* rhombohedral Ga2Ag2SSe3 [R3m, #160], on the lattice of In2Ga2SSe3: DFT (LDA) electronic density of states near the Fermi level (within about 0.2 eV) 0.678 states/eV per atom
* tetragonal Pd5Ti3 [P4/mmm, #123], +1.6% biaxial strain in the (110) plane: DFT-r2SCAN (remark: without LO-TO splitting) maximum zone-center phonon frequency (no LO-TO splitting) 252 1/cm
* orthorhombic Sn (elemental tin) [Cmcm, #63]: DFT (LDA) electronic density of states near the Fermi level (within about 0.4 eV) 0.110 states/eV per atom
* triclinic Ga4In2NP4As [P1, #1], -1% biaxial strain in the (100) plane: DFT-HSE06 volume per atom 20.3 A^3/atom
* tetragonal LiEuSF [P4/nmm, #129]: HSE12s theoretical band gap 3.46 eV
* tetragonal NiZrTi2 [P4/mmm, #123]: rVV10 formation enthalpy -0.18 eV per atom
* trigonal Mn2PbO6 [P-31m, #162]: DFT-HSE06 (remark: not the ground state) volume per atom 10.5 A^3/atom
* rhombohedral Cu2NiSr [R3m, #160]: DFT-r2SCAN basal-plane ρλ 11.04 10⁻¹⁶ Ω m², ρλ product along [001] 27.03 10⁻¹⁶ Ω m²
* monoclinic In2Te2BrI [Cm, #8]: DFT (LDA) formation enthalpy -0.62 eV per atom
* trigonal Ga2InLuN4 [P3m1, #156]: DFT-r2SCAN (remark: without LO-TO splitting) maximum zone-center phonon frequency (no LO-TO splitting) 684 1/cm
* YScPt2Sb2 [P-4m2]: rev-vdW-DF2 (remark: doubtful: it includes the strain energy of another functional's geometry) ΔE_mix vs. F-43m YPtSb and F-43m ScPtSb 10.42 meV/atom
* cubic Ca2C [Fm-3m, #225]: DFT-HSE06 theoretical lowest direct band-gap energy E_dir 0.831 eV
* Zn2Cd2STe3 [C2]: DFT-HSE06 hole conductivity effective mass (directional harmonic mean) 0.268 m₀, Hill shear modulus 20.24 GPa, Hill-averaged Young's modulus 53.24 GPa, Γ-point frequency of the computational cell's topmost phonon branch 277.6 1/cm, ΔE_mix vs. I-42m Zn4STe3 and I-42m Cd4STe3 3.631 meV/atom, Voigt-Reuss-Hill Poisson ratio ν_VRH 0.315
* monoclinic ordered Zr0.5Ti0.5Se3 [Pm, #6]: rVV10 volume per atom 23.7 A^3/atom
* hexagonal Al3Pd2Y [P6/mmm, #191]: TPSS formation enthalpy -0.85 eV per atom
* monoclinic Na3Fr2ICl4 [Cm, #8]: PET-MAD-S 1.6 (machine-learned potential) bulk modulus 17 GPa
* rhombohedral ZnPb2Cd2Se5 [R3m, #160]: DFT (LDA) hole conductivity effective mass (directional harmonic mean) 0.743 m₀
* InGaTe3 [Cmc21]: HSE06+D3(BJ) theoretical lowest direct band-gap energy E_dir 1.089 eV
* monoclinic Ag2Ba2S2Se [C2/m, #12]: PET-OMat-S (machine-learned potential) formation enthalpy -1.20 eV per atom
* tetragonal IrLaNaSr2 [P4/mmm, #123]: DFT-PBEsol bulk modulus 31 GPa
* B19 TiNi [Pmma]: TPSS (remark: doubtful: it relaxed to a cell whose proportions differ from the given one's by over 8%) volume per atom 13.1 A^3/atom; vs experiment: TiNi (P21/m): volume = 13.68 Å³/atom (diffraction)
* monoclinic Au5V [P2/m, #10]: optB88-vdW (remark: doubtful: it includes the strain energy of another functional's geometry) formation enthalpy 0.02 eV per atom
* Hf3Ru2Ir [P4/mmm]: DFT-r2SCAN electronic density of states near the Fermi level (within about 0.2 eV) 0.454 states/eV per atom, intraband plasma frequency ωp (isotropic average) 4.566 eV, free-carrier plasma energy in the ab plane 4.930 eV, Drude plasma frequency for light polarized along c 3.731 eV, ρ × λ (directional average) 14.28 10⁻¹⁶ Ω m², basal-plane ρλ 12.24 10⁻¹⁶ Ω m²
* hexagonal NbTiC2 [P-6m2, #187]: DFT-r2SCAN lowest zone-center optical phonon frequency (negative if imaginary) 281.5 1/cm, phonon-limited in-plane resistivity ρab at room temperature 34.46 μΩ·cm, e-ph resistivity at room temperature (I ∥ c) 7.985 μΩ·cm, dimensionless electron–phonon coupling λel-ph 0.470, 300 K electron mean free path 8.684 nm